Simulation summary

Compound; Space group; Case; experiment; Functional; Remark; Result
bismuth trisulfide; -; free-standing 2D crystal, two stacked monolayers, same orientation, sulfur above deeper-lying sulfur; -; PET-MAD-S 1.6+D3(BJ) (machine-learned potential); -; adhesion energy between the two layers 0.329 J/m2
ordered Hf0.5Zr0.5Co2; F-43m, no. 216; superlattice, 1/1 stacking; -; DFT (PBEsol); -; formation enthalpy -0.39 eV atom⁻¹
Li2AgSb; F-43m; -; volume = 17.83 Å³/atom (diffraction); PET-OMAD-S (machine-learned potential); -; volume 17.6 Å³/atom
Pb2HfZrO6; P4mm, no. 99; superlattice, 2/2 stacking; -; WC; doubtful: it includes the strain energy of another functional's geometry; formation enthalpy -2.72 eV atom⁻¹
C; -; sheet, two layers, parallel, C over a hollow; -; HSE06 hybrid DFT; doubtful; E_vac − EF 4.33 eV
BaSrZrSnO6; P4mm, no. 99; superlattice, 1/1 stacking; -; DFT (PBE); -; computed energy gap 2.55 eV
MoWGe2Si2; P4mm, no. 99; superlattice, 1/1 stacking; -; DFT-LDA; -; average DOS within approximately ±0.4 eV of the Fermi level 0.212 states/eV per atom
ordered Mo0.5W0.5N; P3m1, no. 156; superlattice, 2/2 stacking; -; PET-OMat-S (machine-learned potential); -; θD from the mean sound velocity 618.2 K